DFT results

vdW-DF predicts that TaW2Mo (F-43m) has an atomic volume of 16.9 Å³ per atom.
SevenNet-0 (machine-learned potential) predicts that AuSnIn2 (Pm) has an atomic volume of 25.6 Å³ per atom.
r²SCAN-L gives AlBNP (#156) (under 10 GPa pressure) an atomic volume of 10.9 Å³ per atom.
HSE06 gives Mo2Ag2Cu (I4mm) (+2.4% uniaxial strain along [001]) an atomic volume of 15.3 Å³ per atom.
PET-OMat-S+D3(BJ) (machine-learned potential) gives ZnLu2O4 (Fd-3m) an atomic volume of 13.3 Å³ per atom.
PET-OMAD-S (machine-learned potential) predicts that CdZnPb2Sb4 (#82) has an atomic volume of 33.9 Å³ per atom.
HSE06 gives NaCaLuH6 (#174) (under 2.5 GPa pressure) an atomic volume of 10.4 Å³ per atom.
PET-OMAD-S (machine-learned potential) gives W2VSi6 (Fmmm) an atomic volume of 13.1 Å³ per atom.
LDA gives BaCa2S3 (P-3m1) an atomic volume of 24.6 Å³ per atom.
LDA predicts that N (nitrogen) (#71) (under 3 GPa pressure) has an atomic volume of 13.4 Å³ per atom.
PET-MAD-S 1.6+D3(BJ) (machine-learned potential) gives Ag2SnGeBr6 (R3) (-3% uniaxial strain along [0001]) an atomic volume of 30.6 Å³ per atom.
r²SCAN gives V2RhC (P63/mmc) an atomic volume of 11.4 Å³ per atom.
rMS-RPBEl predicts that BeCdSeTe (#25) (+1.5% uniaxial strain parallel to [001]) has an atomic volume of 26.0 Å³ per atom.
HISS gives CaPdAl6 (P4/mmm) (-2.4% biaxial strain in the (001) plane) an atomic volume of 18.9 Å³ per atom.
HSE06 predicts that Ti5Mo (#65) has an atomic volume of 16.9 Å³ per atom.
LDA predicts that In3Te4 (R-3m) (+0.5% biaxial strain in the (0001) plane) has an atomic volume of 29.6 Å³ per atom.
LDA gives TiCo2Al2 (I4/mmm) an atomic volume of 12.5 Å³ per atom.
HISS predicts that LaGaAl3 (#42) has an atomic volume of 20.6 Å³ per atom.
PBEsol predicts that B5N2P2As (#44) has an atomic volume of 9.4 Å³ per atom.
CHGNet 0.3.0 (machine-learned potential) gives Au5Sn (R32) an atomic volume of 19.1 Å³ per atom. In the lab, it shows a volume of 17.88 Å³/atom (diffraction).
MS1 gives Ti3VC2Ga2 (#156) an atomic volume of 13.1 Å³ per atom.
MACE-MPA-0 (machine-learned potential) predicts that IrRhZnGa (#216) ((110) plane strained biaxially by +3%) has an atomic volume of 14.4 Å³ per atom.
r²SCAN gives B2PSb (#122) an atomic volume of 14.5 Å³ per atom.
r²SCAN+D3(BJ) predicts that TaNb2S6 (#8) has an atomic volume of 19.4 Å³ per atom.